First-principles data

With PET-MAD-S 1.6 (machine-learned potential), we obtain for the (001) surface of alpha-MgH2 (P42/mnm) (12.0 Å film) a specific surface energy of 0.81 J m-2. With HSE03, we obtain for Pb2SSe (R-3m, No. 166) a computed largest energy gap near the Fermi level of 0.802 eV and a computed occupied-unoccupied gap of 0.802 eV. Experiment gives PbS0.5Se0.5 (alloy, Fm-3m) a band gap of 0.33 eV (300 K). With SevenNet-0 (machine-learned potential), we obtain for neutral Ga_In in AlGaInSb3 (Imm2, No. 44) (vs. pure elements, 30 atoms/cell) an E_f of -0.05 eV. Calculations on Zr_Sn in PtSnSe4 (P2/m, No. 10) (substituted fraction x = 1/4) with rev-vdW-DF2 yield a substitution energy of -2.21 eV. With PBEsol+D3, we obtain for CsTlCl3 (Fm-3m) (remark: doubtful: it includes the strain energy of another functional's geometry) a formation enthalpy of -1.65 eV per atom. With PBEsol, we obtain for B substituting for C (site 3 of 7) in TiSi6C7 (R3m) (4.76% B) an a of 3.121 angstrom, a lattice constant c of 53.77 angstrom, an average of the 4 shortest interatomic distances from the doping site of 1.996 angstrom and a lattice volume change on a per-atom basis of 0.954 %. With RPBE, we obtain for the Ta2O5(110) surface (Cmmm, No. 65) (11.0 Å thick) (remark: doubtful: it includes the strain energy of another functional's geometry) a specific surface energy of 0.38 J m-2. Calculations on the Al7Co(010) surface (C2/m, No. 12) (7.1 Å thick) with EAM (force field) yield a specific surface energy of 1.39 J m-2.